CO2 (C222_1); HSE06@PBE; calculated band-gap energy: 9.22 eV
GaSe (C2/m); r2SCAN+D3(BJ) (remark: without LO-TO splitting); highest Γ-point phonon frequency: 308 cm-1; vs lab value: GaSe (ε, P-6m2): highest zone-centre phonon 308 cm⁻¹ (298 K, A1' mode, Raman)
Rb2SnBrClI4 (I4mm), in the Cs2SnBrClI4 lattice; DFT-PBE; m_e*: 0.60 m0
SbGaNP (Pm); DFT-PBEsol; distance from nitrogen to the closest atom in its first coordination shell: 1.868 Å; longest center-to-vertex distance in the N coordination polyhedron: 2.316 Å
Ti2CS (P63/mmc), at 2 GPa; revTPSS; cell volume per atom: 12.2 Å3/atom; vs lab value: Ti2CS (P63/mmc) at ambient pressure: volume 12.49 Å³/atom (diffraction)
PdNi2 intermetallic (I4/mmm); EAM (force field) (remark: without LO-TO splitting); highest Γ-point phonon frequency: 251 cm-1
MgZnSi2N4 (Pc); DFT-PBE; cell volume per atom: 10.7 Å3/atom
sodium scandium bismuth antimonide (Na2ScBiSb) (P4/nmm), in the Na2NdBiSb lattice; DFT-PBEsol; mean nearest-neighbour distance: 2.967 Å; average of the 12 shortest interatomic distances from the Sc site: 3.531 Å